DFT results

r2SCAN meta-GGA run on BiFr9Sb2 (Immm, No. 71) finished: formation enthalpy = -0.43 eV/atom
r2SCAN meta-GGA run on Al2As3Ga (Pm, No. 6), neutral missing As atom (site 1 of 6), 24-atom supercell finished: average outward displacement of the defect's nearest neighbors = -0.134 Å, maximum atomic displacement in the host lattice = 0.400 Å
DFT-LDA run on BSe (Fmm2, No. 42) (remark: doubtful: it includes the strain energy of another functional's geometry) finished: formation enthalpy = -0.13 eV/atom
DFT (PBEsol) run on Co2MoNi (I-4m2, No. 119), Fe-for-Mo substitution, 1 of 9 replaced finished: mean density of states in a window of roughly ±0.4 eV centred on EF = 1.094 states/eV per atom, spin polarization near EF = -27.64 %, total spin magnetic moment of the cell = 17.16 Bohr magnetons, maximum local spin moment = 2.740 Bohr magnetons
r2SCAN meta-GGA run on In3ScSe6Y2 (C2/m, No. 12), (0 1 0) face, film 6.0 angstroms in thickness finished: E_vac − E_CBM = 3.37 eV
rVV10 run on H4Hf4I4SeTe3 (R3m, No. 160) finished: V/N = 22.8 Å3/atom
DFT (PBEsol) run on N2TiW (P3m1, No. 156), neutral missing W atom (site 1 of 2), 32-atom supercell finished: mean density of states in a window of roughly ±0.4 eV centred on EF = 0.512 states/eV per atom
HSE06 hybrid DFT run on Ge3Si6Sn (Imm2, No. 44), As-for-Si substitution (site 1 of 6), 1 of 18 replaced finished: calculated widest band gap in the vicinity of the Fermi level = 0.296 eV, calculated ε(lowest unoccupied) − ε(highest occupied) = 0.000 eV
r2SCAN meta-GGA run on Cu2MgSSiTe3 (Cm, No. 8), Bi-for-Te substitution (site 1 of 2), 1 of 12 replaced finished: energy of substitution = 1.73 eV
DFT (PBEsol) run on P, ultrathin sheet finished: E_vac − E_CBM = 4.25 eV
HSE06 hybrid DFT run on Co2RhSc3 (P4/mmm, No. 123), (1 0 1) face, film 5.9 angstroms in thickness (remark: doubtful) finished: mean density of states in a window of roughly ±0.2 eV centred on EF = 0.328 states/eV per atom, spin polarization near EF = 17.72 %
WC run on CdS2Zn (P-4m2, No. 115), neutral missing Cd atom, relative to the pure elements, supercell of 32 atoms (remark: doubtful: it includes the strain energy of another functional's geometry) finished: E_form = 3.86 eV
r2SCAN meta-GGA run on CeSF (P4/nmm) finished: V/N = 18.4 Å3/atom; vs measured: volume 18.45 Å³/atom (diffraction)
DFT-LDA run on Ge4Si3Sn3 (Imm2, No. 44), Sb-for-Sn substitution (site 2 of 3), 1 of 9 replaced finished: calculated ε(lowest unoccupied) − ε(highest occupied) = 0.000 eV
r2SCAN meta-GGA run on Ba2Zr6O13 (C2/m), neutral Ba vacancy, 42-atom cell finished: average outward displacement of the defect's nearest neighbors = 0.196 Å, maximum atomic displacement in the host lattice = 0.341 Å
r2SCAN meta-GGA run on CNi6Zn2 (Fm-3m, No. 225), (1 1 1) face, film 8.3 angstroms in thickness finished: avg. NN distance rNN = 2.001 Å, distance between the top and bottom atomic planes of the slab = 6.509 Å, shortest nearest-neighbor distance = 1.831 Å
DFT (PBEsol) run on MnNi3 (P63/mmc, No. 194) finished: mean density of states in a window of roughly ±0.2 eV centred on EF = 1.311 states/eV per atom, spin polarization near EF = 9.15 %, maximum local spin moment = 2.918 Bohr magnetons; vs measured: MnNi3 (Cu3Au type, ordered, Pm-3m): ordered moment 3.18 μB (for Mn, 298 K, neutron diffraction)
HSE06 hybrid DFT run on Ag4AsIn2SbSe8 (Cm, No. 8) finished: average distance from Sb to its 4 nearest neighbors = 2.749 Å, average distance from As to its 4 nearest neighbors = 2.618 Å
r2SCAN meta-GGA run on Mg3Ru (I4/mmm, No. 139), neutral Ru-on-Mg antisite defect (site 2 of 3), 32-atom supercell finished: mean density of states in a window of roughly ±0.4 eV centred on EF = 0.612 states/eV per atom
rVV10 run on MoReS3Te (Pm, No. 6) finished: formation enthalpy = -0.47 eV/atom
DFT (PBEsol) run on NbPdZr2 (P4/mmm, No. 123) (remark: without LO-TO splitting) finished: highest phonon wavenumber at q = 0 (without LO–TO splitting) = 207 1/cm
DD-r2SCANH run on scheelite-type MoO4Sr, Ti-for-Mo substitution, 1 of 4 replaced (remark: doubtful) finished: calculated widest band gap in the vicinity of the Fermi level = 3.631 eV
DFT (PBEsol) run on Au6ScZr2 (C2/m, No. 12) finished: mean density of states in a window of roughly ±0.4 eV centred on EF = 0.444 states/eV per atom
DFT-LDA run on Au5Y (F-43m, No. 216), Ni-for-Au substitution (6-fold site), doped with 20% nickel finished: mean density of states in a window of roughly ±0.4 eV centred on EF = 0.499 states/eV per atom